Computed values

When zincblende ZnS (space group F-43m, #216) is calculated with DFT (LDA), the GH is 37.83 GPa, the VRH-averaged elastic modulus E is 99.12 GPa, the elastic stiffness constant C11 is 117.7 GPa, the elastic stiffness constant C12 is 71.77 GPa and the elastic stiffness constant C44 is 52.84 GPa. Experimentally, it has a shear modulus of 32.3 GPa (sphalerite, isotropic polycrystal average), a Young's modulus of 74.5 GPa (zinc blende), a C11 of 102 GPa (sphalerite, single crystal, 298 K), a C12 of 65 GPa (sphalerite, single crystal, 298 K) and a C44 of 45.58 GPa (zincblende).

We ran DFT-PBEsol on rocksalt RbCl (space group Fm-3m, #225) and found that its GH is 8.47 GPa, its VRH-averaged elastic modulus E is 21.79 GPa, its elastic stiffness constant C11 is 40.15 GPa, its elastic stiffness constant C12 is 5.41 GPa and its elastic stiffness constant C44 is 5.00 GPa. Experiment gives RbCl (Fm-3m) a shear modulus of 7.63 GPa (rock salt, 295 K, Hill average from single-crystal stiffnesses, ultrasonic pulse), a Young's modulus of 21 GPa (cubic, polycrystal, 293 K), a C11 of 36.4 GPa (295 K), a C12 of 6.15 GPa (NaCl structure, single crystal, 298 K, adiabatic, ultrasonic) and a C44 of 4.8 GPa (rocksalt).